Calculated properties

tetragonal calcium cobalt silver silicide (CaCoAgSi2) (I-4m2) was studied in GGA-PBEsol, where its formation energy equals -0.36 eV per atom.
monoclinic Ge2Sn2S3Te (Cm) was studied in PET-MAD-S 1.6 (machine-learned potential) (remark: doubtful: it relaxed to a cell whose proportions differ from the given one's by over 8%), where its formation energy equals -0.24 eV per atom.
Within HSE, orthorhombic intermetallic LuZr4In (Cmmm) is found to have a formation energy of -0.16 eV per atom.
orthorhombic intermetallic VCr5RhNi (Pmm2) was studied in r²SCAN (remark: doubtful), where its volume equals 12.1 Å³ per atom.
Within SG4, triclinic C16H4Cl4N4 (P-1) (under 4 GPa) is found to have a calculated smallest direct gap of 1.474 eV.
Ti4O5 (I4/m) (+2% biaxial strain in the (001) plane) was studied in r²SCAN, where its volume equals 10.3 Å³ per atom.
rhombohedral zirconium molybdenum chromium carbide (Zr2Mo2CrC5) (R3m) (+2% uniaxial deformation along [0001], cell otherwise fixed) was studied in HSE, where its calculated band gap equals 0.00 eV.
YLuCd2P2O2 (P2/m) was studied in r²SCAN, where its hole mass (harmonic mean over directions) equals 0.420 m_e and its median energy of the optical transitions equals 4.828 eV.
Within PBE0-1/3, SrPdBr6 (R-3) is found to have a calculated band gap of 3.12 eV.
Within r²SCAN, cubic intermetallic PdPt3Sn8 (Pm-3m) is found to have a formation energy of -0.41 eV per atom.
Within LDA, tetragonal intermetallic AgRu (P4/mmm) (lattice fixed to that of AgCu) is found to have a density of states within about 0.2 eV of the Fermi level of 1.447 states/eV per atom and a mean Fermi velocity of 3.437 10⁵ m/s.
Pb8SSe7 (P-6m2) was studied in r²SCAN, where its formation energy equals -0.56 eV per atom.
Within evGW0@r2SCAN, InGa7Te3Se5 (P3m1) (+3% biaxial strain in the (0001) plane) is found to have a calculated smallest direct gap of 0.787 eV.
hexagonal TiFe6Ge4Si2 (P6/mmm) (ε_[1-100] = -1.5%, uniaxial) was studied in HSEsol, where its net magnetic moment equals 0.00 μB per atom.
Within HSE, orthorhombic ruthenium palladium platinum silicide (RuPd4PtSi3) (Amm2) is found to have a calculated band gap of 0.00 eV.
Within rev-vdW-DF2, trigonal In2GaSe2S (P3m1) (under 1 GPa) is found to have a mean electron effective mass of 0.07 electron masses.
tetragonal intermetallic Mn4Al3 (I4/mmm) was studied in PET-OMat-S (machine-learned potential), where its elastic constant C44 equals 163.7 GPa, its Poisson's ratio (Hill average) equals 0.221, its longitudinal speed of sound in a polycrystal equals 7.117 km/s, its transverse speed of sound in a polycrystal equals 4.261 km/s and its elastic Debye temperature equals 612.5 K.
As measured, AgCl (Fm-3m) has a Debye temperature of 161 K (single crystal, from elastic constants). Within GGA-PBEsol, rhombohedral AgCl (silver chloride) (R3m) is found to have an elastic Debye temperature of 80.13 K.
orthorhombic Ag3PSe4 (Pmn21) was studied in SOGGA11-X, where its calculated band gap equals 3.20 eV.
Ag4Cd2SiGeSe4Te4 (C2) was studied in MACE-MPA-0 (machine-learned potential), where its volume equals 30.1 Å³ per atom.
Within GGA-PBEsol, Sc3Co2Zn (P4/mmm) (remark: not the ground state; doubtful) is found to have a lattice constant a of 3.107 Å, a lattice constant c of 9.742 Å, a density of 5.616 g/cm³ and a mean distance to the nearest neighbour of 2.694 Å.
Au4Ni3 (Cm) was studied in GGA-PBEsol, where its mean distance from the Au site to its 12 nearest neighbours equals 2.747 Å.
Within r²SCAN, monoclinic magnesium titanium oxide (Mg2Ti3O8) (C2/m) is found to have a bulk modulus of 157 GPa.
Within r²SCAN, trigonal Ga3SbAs4 (P3m1) is found to have a calculated band gap of 0.00 eV.